Q: What does GGA-PBEsol give for C2 Ga1 V1 (space group P3m1, #156)?
A: The mean atomic volume is 11.5 Å3/atom.

Q: What does GW (G0W0 from PBEsol) give for BN (space group P-6m2) (+2% biaxial strain in the (0001) plane)?
A: The calculated bandgap energy is 5.78 eV.
Experimentally, unstrained BN (P-6m2) has an optical gap of 6.04 eV (deep-UV cryogenic micro-photoluminescence of the exciton).

Q: What does PBE+U give for Cr1 La1 Mg1 O4 (space group P4/nmm, #129)?
A: The E_f is -3.12 eV atom⁻¹.

Q: What does HSE06 give for TaNbO5 (space group Immm)?
A: The calculated bandgap energy is 3.18 eV.

Task: estimate the GGA-PBEsol result for N2 W1 Zr1 (space group P-6m2, #187).
Answer: N(E) within ~0.2 eV of EF 0.377 states/eV per atom and average Fermi velocity 6.497 10⁵ m/s

Q: What does r²SCAN give for Ga2 O6 Sr1 Ti1 (space group P4/mmm, #123)?
A: The calculated bandgap energy is 0.50 eV.

Q: What does LAK give for δ2-molybdenum mononitride?
A: The N(E) within ~0.2 eV of EF is 0.434 states/eV per atom and the average Fermi velocity is 7.390 10⁵ m/s.

Task: estimate the GGA-PBEsol result for InGaN2 (space group Cm) (-1.2% biaxial strain in the (010) plane).
Answer: longest N–neighbour distance in the first coordination sphere 2.174 Å and εzz (z normal to the (010) plane) 0.984 %

Q: What does r2SCAN+rVV10 give for Ba2 O6 Pb1 Ti1 (space group Amm2, #38) (under uniaxial strain of -3% in the [100] direction) (remark: doubtful)?
A: The mh* (harmonic average over directions) is 0.817 m_e.

Task: estimate the PET-OMAD-S (machine-learned potential) result for Au1 Sn4 (space group Ccce, #68) (under uniaxial strain of +2.4% in the [001] direction).
Answer: strain energy per atom 2.310 meV per atom and uniaxial normal stress (compression negative) 1.248 GPa

Task: estimate the PBE+D4 result for Br3 Cs1 Tl1 (space group Pm-3m, #221).
Answer: N(E) within ~0.2 eV of EF 0.232 states/eV per atom

Task: estimate the r²SCAN result for KNbSe3 (space group R3m).
Answer: mh* (harmonic average over directions) 0.517 m_e

Q: What does GGA-PBE give for Al1 Ba1 H1 Si1 (space group P3m1, #156) (+0.5% biaxial strain parallel to (0001)) (remark: doubtful)?
A: The total (electronic + ionic) dielectric constant is 20.1.

Q: What does LDA give for Fe3 Pd1 (space group Pm-3m, #221) (remark: not the ground state; doubtful: the cells may be in different spin or electronic states, so their differences needn't come from the stated change)?
A: The net magnetic moment μ is 1.19 μB/atom.

Task: estimate the GGA-PBEsol result for magnesium metastannate (MgSnO3) (space group Pnma, #62).
Answer: cell length a 5.408 Å, lattice parameter b 7.741 Å, unit cell dimension c 5.277 Å, ρ 5.743 g/cm3 and average nearest-neighbour interatomic distance 2.041 Å

Q: What does GGA-PBE give for Al1 In1 Te2 (space group R-3m, #166) (under uniaxial strain of +1.2% in the [11-20] direction)?
A: The N(E) within ~0.2 eV of EF is 0.186 states/eV per atom, the average Fermi velocity is 6.811 10⁵ m/s, the strain energy per atom is 0.498 meV per atom and the uniaxial normal stress (compression negative) is 0.485 GPa.

Task: estimate the GGA-PBE result for Co3 Cu1 Ta1 W1 (space group R3m, #160).
Answer: mean atomic volume 12.6 Å3/atom

Q: What does PET-OMat-S (machine-learned potential) give for LiNbN2 (space group R-3m)?
A: The E_f is -0.91 eV atom⁻¹.

Q: What does RPBE+SOC give for Ge1 Si3 Ti3 W1 (space group Pm, #6) (+2.4% (001) biaxial strain, out-of-plane dimension fixed)?
A: The N(E) within ~0.2 eV of EF is 0.595 states/eV per atom.

Task: estimate the GGA-PBE result for alpha-lithium nitride (+2% biaxial strain parallel to (0001)) (remark: without LO-TO splitting).
Answer: top zone-centre optical mode 676 cm⁻¹

Q: What does PET-MAD-S 1.6 (machine-learned potential) give for lanthanum bismuthide (LaBi) (space group Fm-3m, #225) (remark: without LO-TO splitting)?
A: The top zone-centre optical mode is 91 cm⁻¹.

Task: estimate the GGA-PBE result for LaB2 (space group P6/mmm) (+1.5% biaxial strain in the (11-20) plane).
Answer: N(E) within ~0.2 eV of EF 0.583 states/eV per atom, average Fermi velocity 5.200 10⁵ m/s and mean in-plane normal stress in the tension-positive convention 0.558 GPa

Task: estimate the optB86b-vdW result for GaBNP (space group P-6m2).
Answer: mh* (harmonic average over directions) 0.252 m_e

Task: estimate the GGA-PBE result for Co1 Cu3 Ni2 Sn2 (space group Pm, #6) (under uniaxial strain of -1.5% in the [100] direction).
Answer: N(E) within ~0.2 eV of EF 0.602 states/eV per atom